Simulation summary

Crystal  Space group  System  measured  Theory  Remark  Result
NbAg  Pm-3m  -  -  GGA-PBE  -  density ρ 9.232 g cm⁻³; mean nearest-neighbour distance 2.863 angstrom; lattice parameter along the a axis 3.305 angstrom; average distance from the Ag site to its 8 nearest neighbors 2.863 angstrom
rhombohedral Pb5S3Se2  R-3m  biaxial ε_∥ = +1.5%, (0001) plane  -  RPBE  -  total energy per atom referenced to zero strain 2.941 meV/atom; average of the two in-plane principal stresses (tension taken as positive) 1.076 GPa
cubic Be4SeS3  P-43m  -  -  SCAN  -  theoretical minimum direct band gap 3.128 eV
tetragonal Lu5Ni2Sb  I4/mcm  -  -  GGA-PBE  -  volume per atom 22.8 Å³ per atom
rhombohedral LaN3O6  R3m  -  -  GGA-PBEsol  -  harmonic mean of the directional hole effective masses 2.669 m_e
monoclinic MgZn2O3  Cm  biaxial ε_∥ = -1.2%, (100) plane  MgZn2O3 (alloy, P63mc): band gap 3.99 eV (film, optical transmission)  PBE+D3  -  theoretical minimum direct band gap 1.565 eV
monoclinic SbBN2  C2/m  biaxial ε_∥ = -1.2%, (100) plane  -  rVV10  -  longest Sb bond length in the first coordination shell 2.101 angstrom; out-of-plane strain normal to (100) 0.940 %
SrMgVO4  I4mm  at 15 GPa  -  r²SCAN  -  average DOS within approximately ±0.2 eV of the Fermi level 0.262 states/eV per atom; spin polarization ratio near the Fermi energy 86.91 %; largest local magnetic moment (spin contribution) 0.714 μ_B
ilmenite-type MgGeO3  R-3  +0.75% uniaxial strain along [11-20]  unstrained MgGeO3 (R-3): volume 9.67 Å³/atom (diffraction)  LDA  -  volume per atom 9.5 Å³ per atom
triclinic Ge2Sb2Te5  P-1  61% unlike-species pairs, P-1 ordering  Ge2Sb2Te5 (amorphous): optical gap 0.7 eV (Tauc gap, r = 2, approximate, Tauc plot)  GGA-PBEsol  -  theoretical band gap E_g 0.21 eV
trigonal W2Zr2S5Se3  P3m1  -  -  GFN1-xTB (tight binding)  doubtful: it relaxed to a cell whose proportions differ from the given one's by over 8%  bulk modulus B 56 GPa
TaHfW2N4  Cm  -  -  GGA-PBEsol  -  volume per atom 10.5 Å³ per atom
tetragonal Cd2SeTe  P-4m2  -  -  GGA-PBE  -  density ρ 5.436 g cm⁻³; mean nearest-neighbour distance 2.747 angstrom; lattice parameter along the a axis 4.540 angstrom; unit-cell edge length c 6.394 angstrom; minimum nearest-neighbour distance for Cd 2.716 angstrom
CdI2  -  sheet, isotropic in-plane strain of -1%  -  LDA  -  VBM depth below vacuum 6.32 eV
B2 ZrRu  -  -  volume 17.21 Å³/atom (diffraction)  r²SCAN  -  volume per atom 17.3 Å³ per atom
monoclinic Cd4Zn4STe7  Cm  biaxial ε_∥ = +2%, (100) plane  -  MACE-MPA-0+D3(BJ) (machine-learned potential)  -  volume per atom 30.8 Å³ per atom
Hf5Ga3  P63/mcm  -  -  GGA-PBE  -  average DOS within approximately ±0.4 eV of the Fermi level 0.697 states/eV per atom
tetragonal CaPbAl4Se8  P422  -  -  PET-MAD-S 1.6 (machine-learned potential)  -  volume per atom 25.9 Å³ per atom
BN  Fmm2  -1% uniaxial strain along [001]  unstrained BN (hexagonal, AA' stacking, P63/mmc): highest zone-centre phonon 1366 cm⁻¹ (Raman spectroscopy)  rev-vdW-DF2  without LO-TO splitting  maximum zone-center phonon frequency (no LO-TO splitting) 1370 1/cm
RuRhCo8  P3m1  -1% uniaxial strain along [11-20]  -  MACE-MPA-0 (machine-learned potential)  -  total energy per atom referenced to zero strain 1.096 meV/atom; uniaxial tensile stress (negative in compression) -3.030 GPa
HfNiGe  F-43m  +2% biaxial strain in the (001) plane  -  GGA-PBEsol  -  lowest optical-branch frequency at the BZ center (negative for an imaginary mode) 182.3 1/cm
hexagonal AlBAs2  P-6m2  -  -  PBE+D3(BJ)  -  volume per atom 21.0 Å³ per atom
cubic LaLi  Pm-3m  same cell size and shape as LaMg  -  r²SCAN  -  average DOS within approximately ±0.2 eV of the Fermi level 1.530 states/eV per atom; average v_F 3.382 10⁵ m/s
tetragonal SnPbGe2  P-4m2  uniaxial strain ∥ [001]: -1%  -  GGA-PBEsol  doubtful: the k-mesh, or the interpolation on it, may be too coarse  electronic density of states at the Fermi level N(E_F) 0.106 states/eV per atom